According to r2SCAN+D3(BJ), PbFCl-type BiOBr ((001) biaxial strain, ε = -1.5%) has an onset of strong absorption (10 per μm) of 3.886 eV, a reflectance at 589 nm of 20.21 %, a refractive index at 589 nm of 2.634, an extinction coefficient at 589 nm of 0.000, a refractive index at 193 nm of 2.108 and an extinction coefficient at 193 nm of 2.221. Measurements on BiOBr (layered BiOBr, P4/nmm) find a refractive index of 2.2 (nanostructure, at 1550 nm, in the basal plane, spectral ellipsometry).
According to r2SCAN, Li6PO5F (F-43m) has an onset of strong absorption (10 per μm) of 6.982 eV, a reflectance at 589 nm of 4.494 %, a refractive index at 589 nm of 1.538, an extinction coefficient at 589 nm of 0.000, a refractive index at 193 nm of 1.823 and an extinction coefficient at 193 nm of 0.083.
According to HSE06, Mg2Zn2SeTe3 (No. 115) has an onset of strong absorption (10 per μm) of 3.450 eV, a reflectance at 589 nm of 18.94 %, a refractive index at 589 nm of 2.541, an extinction coefficient at 589 nm of 0.000, a refractive index at 193 nm of 1.958 and an extinction coefficient at 193 nm of 2.177.
At the PBEsol level, AgYS2 (No. 160) shows an onset of strong absorption (10 per μm) of 2.375 eV, a reflectance at 589 nm of 30.63 %, a refractive index at 589 nm of 3.478, an extinction coefficient at 589 nm of 0.009, a refractive index at 193 nm of 1.878 and an extinction coefficient at 193 nm of 1.995.
According to r2SCAN, Na2MgIBr3 (No. 71) (at a pressure of 1.5 GPa) has an onset of strong absorption (10 per μm) of 5.336 eV, a reflectance at 589 nm of 8.519 %, a refractive index at 589 nm of 1.824, an extinction coefficient at 589 nm of 0.000, a refractive index at 193 nm of 2.464 and an extinction coefficient at 193 nm of 0.505.
According to PBEsol, ZnTe (P42/mnm) has an onset of strong absorption (10 per μm) of 2.576 eV, a reflectance at 589 nm of 29.52 %, a refractive index at 589 nm of 3.360, an extinction coefficient at 589 nm of 0.241, a refractive index at 193 nm of 1.234 and an extinction coefficient at 193 nm of 2.363. In the lab, ZnTe (zincblende, F-43m) shows a refractive index of 2.8 (at 1030 nm).
According to HSE06, BeHg3SeTe3 (No. 38) (at a pressure of 2 GPa) has an onset of strong absorption (10 per μm) of 2.166 eV, a reflectance at 589 nm of 31.25 %, a refractive index at 589 nm of 3.479, an extinction coefficient at 589 nm of 0.424, a refractive index at 193 nm of 1.983 and an extinction coefficient at 193 nm of 1.875.
According to PBEsol, Li5AgO4 (No. 12) has an onset of strong absorption (10 per μm) of 2.089 eV, a reflectance at 589 nm of 28.41 %, a refractive index at 589 nm of 3.191, an extinction coefficient at 589 nm of 0.516, a refractive index at 193 nm of 1.441 and an extinction coefficient at 193 nm of 0.707.
At the HSE06 level, YbFCl (No. 129) (at a pressure of 3 GPa) shows an onset of strong absorption (10 per μm) of 8.671 eV, a reflectance at 589 nm of 7.471 %, a refractive index at 589 nm of 1.752, an extinction coefficient at 589 nm of 0.000, a refractive index at 193 nm of 1.944 and an extinction coefficient at 193 nm of 0.000.
According to mBJ, BaCdGeS4 (No. 11) has an onset of strong absorption (10 per μm) of 4.064 eV, a reflectance at 589 nm of 15.55 %, a refractive index at 589 nm of 2.302, an extinction coefficient at 589 nm of 0.000, a refractive index at 193 nm of 2.491 and an extinction coefficient at 193 nm of 1.655.
According to PBEsol, SrBi2TiO6 (No. 146) has an onset of strong absorption (10 per μm) of 2.882 eV, a reflectance at 589 nm of 23.34 %, a refractive index at 589 nm of 2.869, an extinction coefficient at 589 nm of 0.000, a refractive index at 193 nm of 1.714 and an extinction coefficient at 193 nm of 1.765.
According to N12-SX, HgSnSeTe (No. 186) has an onset of strong absorption (10 per μm) of 1.743 eV, a reflectance at 589 nm of 36.43 %, a refractive index at 589 nm of 3.713, an extinction coefficient at 589 nm of 1.072, a refractive index at 193 nm of 1.403 and an extinction coefficient at 193 nm of 2.155.
According to HSE06, Cd3GeO4 (No. 1) (constrained to the Hg3GeO4 lattice) has an onset of strong absorption (10 per μm) of 2.853 eV, a reflectance at 589 nm of 15.54 %, a refractive index at 589 nm of 2.301, an extinction coefficient at 589 nm of 0.000, a refractive index at 193 nm of 1.568 and an extinction coefficient at 193 nm of 0.803.
At the PBEsol level, SrSnO3 (No. 74) (+2% biaxial strain in (100), no Poisson relaxation) shows an onset of strong absorption (10 per μm) of 2.765 eV, a reflectance at 589 nm of 17.87 %, a refractive index at 589 nm of 2.451, an extinction coefficient at 589 nm of 0.168, a refractive index at 193 nm of 2.386 and an extinction coefficient at 193 nm of 0.743.
According to HSE06, Ag2GeSTe2 (No. 36) (under uniaxial strain of -1.6% in the [100] direction) has an onset of strong absorption (10 per μm) of 1.315 eV, a reflectance at 589 nm of 30.22 %, a refractive index at 589 nm of 3.117, an extinction coefficient at 589 nm of 0.959, a refractive index at 193 nm of 1.871 and an extinction coefficient at 193 nm of 1.838.
According to HSE06, Ag2Bi2ZrO4Se2 (No. 139) ((001) biaxial strain, ε = -1.5%) has an onset of strong absorption (10 per μm) of 2.087 eV, a reflectance at 589 nm of 34.52 %, a refractive index at 589 nm of 3.774, a refractive index at 193 nm of 1.811 and an extinction coefficient at 193 nm of 2.003.